DFT results

At the DFT-PBEsol level, cubic intermetallic ZnAl in Pm-3m (cell parameters taken from ZnRh) shows a D(E) averaged from about 0.2 eV below to about 0.2 eV above EF of 0.307 states/eV per atom, a ⟨vF⟩ of 16.24 10⁵ m/s, a single-crystal elastic constant C11 of 116.5 GPa, a single-crystal elastic constant C12 of 173.1 GPa and a single-crystal elastic constant C44 of 61.88 GPa.
According to PBE+D3(BJ), wurtzite indium(III) antimonide (+1.6% equibiaxial strain in (0001)) has a V/N of 35.6 Å^3/atom. Measurements on unstrained InSb (F-43m) find a volume of 34.12 Å³/atom (diffraction).
At the optB88-vdW level, NbSTe in R3m shows a V/N of 23.9 Å^3/atom.
According to MACE-MPA-0+D3(BJ) (machine-learned potential), PrBiTe2Cl2 in P4mm has a V/N of 27.8 Å^3/atom.
According to HSE06@PBE, SnGeSb4Te8 in P1 (remark: doubtful: the step to a band edge, which was taken from another method's bands, may not hold here) has a computed band gap of 0.39 eV.
According to DFT-HSE06, trigonal Ge2Sc2Se5 in P-3m1 (cell parameters taken from Ge2Ga2Se5) has a computed lowest direct bandgap of 1.129 eV.
According to DFT-PBE, cubic magnesium rhenium nitride (Mg4ReN4) in P-43m has a net magnetization of 0.23 μB per atom.
At the DFT-PBEsol level, monoclinic ordered In0.8Al0.2N in C2/m (+2% (001) biaxial strain, out-of-plane dimension fixed) shows a mean distance to the closest neighbouring atom of 2.220 Å, a smallest first-neighbour distance of aluminum of 2.147 Å and a maximum distance from Al to its first-shell neighbors of 2.199 Å.
At the optB88-vdW level, trigonal tungsten rhenium sulfide (WReS4) in P-3m1 (remark: doubtful) shows a D(E) averaged from about 0.4 eV below to about 0.4 eV above EF of 0.442 states/eV per atom.
At the DFT-r2SCAN level, hexagonal potassium hexafluoromanganate shows a net magnetization of 0.33 μB per atom.
According to DFT-PBEsol, CoNi4Cu5 in P-6m2 (+3% biaxial strain in the (0001) plane, other dimensions held) has a computed band gap of 0.00 eV.
According to DFT (LDA), WMoS2Se2 in P3m1 has a computed band gap of 0.66 eV. As measured, WMoS2Se2 (alloy, P63/mmc) has an optical gap of 1.74 eV (nanostructure, UV-Vis absorbance).
According to SevenNet-l3i5 (machine-learned potential), cubic intermetallic Cu2NiAl in Fm-3m has a V/N of 12.0 Å^3/atom.
At the r²SCAN+rVV10 level, scheelite-type sodium lanthanum tungstate in I-4 (under uniaxial strain of +1% in the [001] direction) shows a conduction-band effective mass of 1.78 m0.
According to DFT (LDA), orthorhombic potassium tantalum niobium oxide (K3TaNb2O9) in Cmmm (under uniaxial strain of -0.5% in the [010] direction) has a computed band gap of 1.52 eV.
According to DFT-PBEsol, trigonal ordered Cd0.8Hg0.2Se in P3m1 has a V/N of 28.4 Å^3/atom.